Calculations on TiIrRhCd (F-43m) with HSE06 yield a volume per atom of 15.2 Å³ per atom.

Experimentally, unstrained Bi2SrO6 (P-31m) has a volume of 15.77 Å³/atom (diffraction). With r2SCAN+SOC, we obtain for Bi<sub>2</sub>SrO<sub>6</sub> (P-31m) (ε<sub>biax</sub> = +1.5% in the (10-10) plane) a volume per atom of 16.3 Å³ per atom.